Crystal  Symmetry  Case  Method  Remark  V/N [Å³/atom]  experiment
hexagonal Ag3CuTi2  No. 187  -  EAM (force field)  -  17.0  -
AuRhO2  P63/mmc  -  HSE12s  -  12.5  -
scheelite-type LuO4V  -  -  vdW-DF2  -  12.2  LuO4V (I41/amd): volume 12.80 Å³/atom (298 K, diffraction)
D022 Ga3Nb  -  +0.8% uniaxial strain along [001]  HSE06  -  15.8  unstrained Ga3Nb (I4/mmm): volume 15.65 Å³/atom (293 K, diffraction)
Ca2Pd2Si  Immm  -  PET-OMAD-S (machine-learned potential)  -  20.3  -
Cs2AuCdI  P4/nmm  -  HSE06  -  49.0  -
tetragonal CaRbSb  No. 129  -  PBEsol+D3  -  39.1  -
triclinic Hf4Mg3Zr2  No. 2  at 1 GPa  HSE06  -  22.8  -
orthorhombic C2Nb2Ti  No. 71  -  r2SCAN+rVV10  -  12.8  -
orthorhombic Ga2IrSc  No. 63  at 6 GPa  PBEsol  -  15.7  -
monoclinic Cu2Se3SnTeZn  No. 8  -  r2SCAN  -  24.4  -
YSc2In3Se6  C2/m  -  PBEsol  doubtful: it relaxed to a cell whose proportions differ from the given one's by over 8%  25.2  -
ScGa2AlO6  C2/m  -  MACE-MPA-0+D3(BJ) (machine-learned potential)  -  10.2  -
cubic AgC4InN4  No. 215  -  PBEsol  -  25.4  -
monoclinic Al2Cs2SSb2  No. 12  -  PBEsol+D3(BJ)  -  31.2  -
Hf5W  P4/mmm  -  PET-OMat-S (machine-learned potential)  -  21.4  -
rhombohedral As3Au2Ba3Pt  No. 155  -  SCAN+rVV10  -  26.4  -
Mo  Im-3m  -1.6% biaxial strain in the (110) plane  r2SCAN  -  15.3  unstrained Mo (Im-3m): volume 15.58 Å³/atom (diffraction)
CdZn3Se4  P-4m2  +1.5% biaxial strain in the (110) plane  CHGNet 0.3.0 (machine-learned potential)  -  25.3  -
TaMn4Os  F-43m  -  r2SCAN+rVV10  -  12.1  -
orthorhombic B2CdO4  No. 66  -  PBEsol  -  9.4  -
monoclinic C3Mg2  No. 12  -  PET-MAD-S 1.6 (machine-learned potential)  -  10.9  -
CdZn3Se3Te  Cm  -  r2SCAN  -  25.6  -
HfZrB4  Immm  -  r2SCAN+D3(BJ)-ATM+SOC  -  10.0  -